HSE06@PBE run on AlGa3N4 (space group Cm) finished: computed electronic band gap = 3.49 eV; vs expt.: Al0.25Ga0.75N (alloy, amorphous): optical gap 4.1 eV (film, from transmission cutoff near 300 nm, UV-visible transmission)
DFT (r2SCAN) run on triclinic MgH2MoO5 (space group P-1) finished: computed electronic band gap = 4.46 eV
PBE+D3 run on monoclinic Bi3SbSe3Te3 (space group Pm), free-standing 2D crystal, 1-layer finished: computed electronic band gap = 0.90 eV
DFT-LDA run on ReSSe, sheet finished: computed electronic band gap = 0.00 eV
HSE06@PBE run on rhombohedral Bi2Te2Se (space group R-3m), free-standing 2D crystal, 2-layer finished: computed electronic band gap = 0.76 eV; vs expt.: bulk Bi2Te2Se (R-3m): band gap 0.3 eV
DFT (r2SCAN) run on monoclinic AgCu2Al3 (space group C2), (100) slab, film 6.8 angstroms in thickness finished: computed electronic band gap = 0.00 eV
DFT (PBEsol) run on rhombohedral ordered In0.4Al0.6P0.4As0.6 (space group R3m), (11-20) slab, film 4.1 angstroms in thickness finished: computed electronic band gap = 1.83 eV
DFT-LDA run on triclinic Ga2TeS2 (space group P1) finished: computed electronic band gap = 0.88 eV
DFT-LDA run on orthorhombic BaSnGe2 (space group Cmcm), (001) slab, film 7.8 angstroms in thickness finished: computed electronic band gap = 0.00 eV
DFT (PBEsol) run on rhombohedral Ni3C, (10-10) slab, film 3.9 angstroms in thickness finished: computed electronic band gap = 0.00 eV
DFT (PBE) run on orthorhombic ordered GaP0.5Sb0.5 (space group Pmn21), (100) slab, film 6.2 angstroms in thickness finished: computed electronic band gap = 0.66 eV
HSE06@PBE run on Ge2SSe (space group Pmc21) finished: computed electronic band gap = 1.44 eV; vs expt.: Ge2SSe (alloy, Pnma): band gap 1.28 eV (optical absorption)
HSEsol run on tetragonal Pb4SnS4Se (space group I4mm) finished: computed electronic band gap = 0.64 eV
HSE06+D3(BJ) run on monoclinic LiAsSe2 (space group C2/m), (110) slab, film 16.3 angstroms in thickness finished: computed electronic band gap = 0.47 eV; vs expt.: bulk LiAsSe2 (Cc): band gap 1.11 eV (powder)
HSE06@PBE run on LiSrAl2InP4 (space group P-42m) finished: computed electronic band gap = 1.66 eV
HSE06+D3(BJ) run on BaSrTi2O6 (space group Fm-3m) finished: computed electronic band gap = 3.32 eV; vs expt.: Ba0.5Sr0.5TiO3 (alloy, Pm-3m): optical gap 3.2 eV (film, spin-coated at 8000 rpm on Si(100), annealed 850 C, reflectance Tauc plot)
DFT-LDA run on MgCl2 (space group Pmma) finished: computed electronic band gap = 4.07 eV; vs expt.: MgCl2 (R-3m): band gap 9.2 eV
hybrid DFT (HSE06) run on tetragonal Ba2Te3 (space group I41md), (110) slab, film 7.0 angstroms in thickness finished: computed electronic band gap = 1.38 eV
r2SCAN+rVV10 run on GePb3C3Sn (space group P3m1) finished: computed electronic band gap = 0.00 eV
DFT (PBE) run on Pb2TeS (space group R-3m), (11-20) surface, 6.5 Å film finished: computed electronic band gap = 0.00 eV
HSE06@PBE run on alpha-GeTe, (11-20) slab, film 4.2 angstroms in thickness finished: computed electronic band gap = 0.82 eV; vs expt.: bulk GeTe (distorted rock salt, R3m): band gap 0.6 eV
DFT-LDA run on monoclinic Ni6GeSi5 (space group Pm) finished: computed electronic band gap = 0.00 eV
WC run on MoS2, sheet finished: computed electronic band gap = 1.64 eV
HSEsol run on CuAu-ordered Ga2PAs (space group P-4m2) finished: computed electronic band gap = 1.59 eV; vs expt.: Ga2PAs (alloy, F-43m): band gap 2.0 eV (300 K)
DFT (PBEsol) run on tetragonal Co2Ag (space group I4/mmm), (110) slab, film 3.8 angstroms in thickness finished: computed electronic band gap = 0.00 eV
PBE0@PBE run on LiBiO3 (space group R-3c), (11-20) surface, 10.8 Å film finished: computed electronic band gap = 1.95 eV; vs expt.: bulk LiBiO3 (Pccn): optical gap 1.63 eV (diffuse reflectance)
DFT (PBEsol) run on TiGeSb, (100)-oriented film, thickness of about 7 Å, with substitution of the outermost Sb by Lu finished: computed electronic band gap = 0.00 eV
DFT (PBEsol) run on monoclinic PdCd2Al (space group Pm) finished: computed electronic band gap = 0.00 eV
HSE06@PBE run on AlN (space group F-43m), (110) surface, 6.2 Å film finished: computed electronic band gap = 3.79 eV; vs expt.: bulk AlN (zinc blende, F-43m): band gap 5.34 eV (indirect)
DFT (r2SCAN) run on Li2PbGeS4 (space group I-42m), (100) surface, 16.2 Å film finished: computed electronic band gap = 2.25 eV; vs expt.: bulk Li2PbGeS4 (I-42m): optical gap 2.41 eV (reported as an indirect gap, at an unstated temperature)
DFT (PBE) run on tetragonal TiMoFe2 (space group P4/mmm), (110) slab, film 4.2 angstroms in thickness finished: computed electronic band gap = 0.00 eV
HSE06@PBE run on trigonal Ga2AlPAs2 (space group P3m1), (11-20) slab, film 7.9 angstroms in thickness finished: computed electronic band gap = 1.73 eV